| Formula | Space group | System | experiment | Functional | Remark | Result |
|---|---|---|---|---|---|---|
| intermetallic Pt₃Fe | Pm-3m, no. 221 | lattice fixed to that of Ni₃Fe | unstrained Pt3Fe (phase not stated): ordered moment 3.3 μB (for Fe) | SCAN | - | density of states within about 0.2 eV of the Fermi level 0.830 states/eV per atom; largest spin moment on one atom 3.088 μB |
| NbMoPt2 | Pm | +2% biaxial strain in the (001) plane, other dimensions held | - | r2SCAN meta-GGA | doubtful | energy relative to the unstrained cell 21.39 meV/atom |
| alpha-silicon nitride | P31c, no. 159 | -1.5% equibiaxial strain in (0001) | Si3N4 (amorphous): electron mass 0.5 m_e (film, approximate value) | DFT-LDA | - | mean electron effective mass 0.69 electron masses |
| B2 CoAl | Pm-3m | at 5 GPa | - | AM05 | - | density of states within about 0.2 eV of the Fermi level 0.426 states/eV per atom; mean Fermi velocity 3.208 10⁵ m/s |
| BN | P-6m2 | -3% biaxial strain in the (0001) plane | unstrained BN (P-6m2): optical gap 6.04 eV (deep-UV cryogenic micro-photoluminescence of the exciton) | DFT-LDA | - | calculated band gap 4.35 eV |
| orthorhombic PtSi | Pnma | - | a = 5.577 Å (diffraction, on the paper's own axes), density 12.4 g/cm³ (MnP type) | DFT (PBE) | - | lattice constant a 5.660 Å; lattice constant b 3.624 Å; lattice constant c 5.996 Å; density 12.05 g/cm³; mean distance to the nearest neighbour 2.438 Å; shortest distance from Si to its first shell of neighbours 2.438 Å |
| K2MoCl6 | Fm-3m | - | - | SCAN | - | density of states within about 0.2 eV of the Fermi level 0.482 states/eV per atom; spin polarisation near the Fermi level 100 %; largest spin moment on one atom 1.775 μB |
| LiAlS2 | P3m1 | - | - | DFT (PBE) | - | formation energy -0.90 eV per atom |
| orthorhombic La₂TiO₅ | - | uniaxial [100] strain of +2.4% | unstrained La2TiO5 (Pnma): volume 15.46 Å³/atom (293 K, diffraction) | PET-OMat-S+D3(BJ) (machine-learned potential) | - | volume 15.5 Å³ per atom |
| intermetallic Cu₇Ni | Fm-3m, no. 225 | - | - | GFN1-xTB (tight binding) | - | longitudinal speed of sound in a polycrystal 3.597 km/s; transverse speed of sound in a polycrystal 1.551 km/s; elastic Debye temperature 218.5 K |
| HgCo₅O₈ (mercury cobalt oxide) | F-43m, no. 216 | - | - | PBE+U | - | volume 10.4 Å³ per atom |
| HZO | P4/nbm, no. 125 | - | - | GLLB-SC | doubtful | hole mass (harmonic mean over directions) 1.768 m_e |